Task: estimate the DFT (r2SCAN) result for the (100) B5O10TlZn surface in P2_1/c.
Answer: surface energy per unit area 0.66 J/m^2

Q: What does DFT (r2SCAN) give for ordered LaGa0.5Al1.5 in Fmmm?
A: The shear modulus μ is 52 GPa and the Young's modulus E is 123 GPa.

Q: What does evGW0 give for PbPt2SnTi2 in P-4m2?
A: The calculated VBM–CBM gap is 0.98 eV.

Q: What does r2SCAN+rVV10 give for Hg2In3S12ScSn2 in C2/m?
A: The mass per unit volume is 5.00 g/cm^3, the ΔE vs. competing phases is 31 meV/atom and the cohesive energy is 3.63 eV/atom.

Task: estimate the hybrid DFT (HSE06) result for CuGd4Hf2O12 in P-1.
Answer: calculated minimum direct band gap 2.59 eV

Task: estimate the DFT (r2SCAN) result for MgO8Ta2Zr in C2/c.
Answer: formation energy -3.29 eV/atom

Task: estimate the a fit to the RPA's screening (on r2SCAN's bands) result for As12Ga23P11Si2 in P3m1.
Answer: screening wave vector 1.21 Å⁻¹

Q: What does DFT (r2SCAN) give for As16Au7Co in P1?
A: The average volume per atom is 21.9 Å^3/atom.

Q: What does r2SCAN+rVV10 give for AgCd2S4Tl in P222_1?
A: The calculated VBM–CBM gap is 0.39 eV.

Q: What does DFT (r2SCAN) give for Ag27Al4Ni in Pm-3m?
A: The bulk modulus B is 109 GPa.

Task: estimate the r2SCAN+rVV10 result for C3In2N6 in R-3c.
Answer: net spin moment 0.00 μ_B/atom

Measurements on WGe2 (I4/mmm) find a density of 12.1 g/cm³ (MoSi2 type, X-ray density, Ge-rich limit of homogeneity range, X-ray powder diffraction).
Q: What does DFT (r2SCAN) give for tungsten digermanide in I4/mmm?
A: The mass per unit volume is 12.10 g/cm^3, the ΔE vs. competing phases is 127 meV/atom, the cohesive energy is 5.12 eV/atom and the DOS(E_F) is 0.19 per eV per atom.

Q: What does DFT (r2SCAN) give for Mn6ScSn7 in Cm?
A: The maximum magnetic moment on an individual atom is 3.76 μ_B, the μ_0M_s is 0.00 T, the magnitude of the spin polarization at the Fermi level is 0.00 % and the energetic preference for ferromagnetism over the lowest-lying alternative ordering is -52.4 meV per magnetic atom.

Q: What does DFT (r2SCAN) give for Al4AuCu3O8 in R-3m?
A: The bulk modulus B is 189 GPa.

Q: What does DFT (r2SCAN) give for Cu2FeS3 in Pnma?
A: The average volume per atom is 18.0 Å^3/atom.

Task: estimate the DFT (r2SCAN) result for the (100) Hf2IrMn surface in P4/mmm (spin-unpolarized).
Answer: surface energy per unit area 2.56 J/m^2

Task: estimate the DFT (r2SCAN) result for O11Sb2W2 in R32.
Answer: r2SCAN electronic dielectric constant 3.50

Measurements on AsNdOZn (P4/nmm) find a band gap of 1.9 eV (optical) and an optical gap of 1.9 eV (roughly, at an unstated temperature, by optical measurement).
Task: estimate the hybrid DFT (HSE06) result for AsNdOZn in R-3m (remark: 4f levels left out).
Answer: calculated minimum direct band gap 1.77 eV and calculated E_g^SOC 1.46 eV

Task: estimate the r2SCAN+rVV10 result for Cu9Ga2IrPt4 in P4/mmm.
Answer: average volume per atom 12.9 Å^3/atom

Q: What does a search for surface states (r2SCAN) give for MgSiO3 in Pbcn?
A: The calculated combined extension of occupied and unoccupied surface states into the gap is 0.62 eV and the calculated extension of filled surface states into the gap from the valence band edge is 0.57 eV.

Task: estimate the DFT (r2SCAN) result for lithium metaantimonate in C2/m.
Answer: r2SCAN electronic dielectric constant 3.26

Task: estimate the DFT (r2SCAN) result for LuO6RbZr2 in R-3.
Answer: mass per unit volume 4.72 g/cm^3, ΔE vs. competing phases 89 meV/atom and cohesive energy 6.73 eV/atom

Task: estimate the DFT (r2SCAN) result for Al8CN4O4 in P1.
Answer: formation energy -2.08 eV/atom

Task: estimate the DFT (r2SCAN) result for LaRuSi3 in I4mm.
Answer: bulk modulus B 120 GPa

Task: estimate the DFT (r2SCAN) result for C3Sc2Ti2 in R-3m.
Answer: mass per unit volume 4.00 g/cm^3, cohesive energy 6.53 eV/atom and DOS(E_F) 0.379 per eV per atom

Task: estimate the r2SCAN+U+rVV10 result for Cu2PoO4 in I41/a.
Answer: shear modulus μ 66 GPa and Young's modulus E 176 GPa

Task: estimate the BEEF-vdW, on RPBE's structures result for the (001) GePd5Te2 surface in I4/mmm (slab: large).
Answer: H adsorption energy (BEEF-vdW) 0.12 eV

In the lab, GaSb0.5As0.5 (alloy, F-43m) shows a band gap of 0.81 eV.
Q: What does HSE06+D3 give for chalcopyrite GaSb0.5As0.5?
A: The calculated minimum direct band gap is 1.28 eV, the calculated E_g^SOC is 1.11 eV, the mass per unit volume is 5.65 g/cm^3 and the ΔE vs. competing phases is 17 meV/atom.

Task: estimate the DFT (r2SCAN) result for Ta5Fe5Ru5Ga3Al2 in P4/nmm.
Answer: average volume per atom 13.9 Å^3/atom

Q: What does RPBE give for the (01-11) As2Cu2Hf surface in P-3m1 (slab: large)?
A: The energy of hydrogen adsorption with the revised Perdew–Burke–Ernzerhof (RPBE) functional is 0.41 eV, the CO adsorption energy (RPBE) is -0.68 eV and the ΔE(*H) − ΔE(*CO) (GGA-RPBE) is 1.09 eV.

Q: What does DFT (r2SCAN) give for GeK2O5Ti in P4/nmm?
A: The average volume per atom is 14.9 Å^3/atom.

Q: What does DFT (r2SCAN) give for F12LiMg4Rh in I4_1md?
A: The net spin moment is 0.00 μ_B/atom.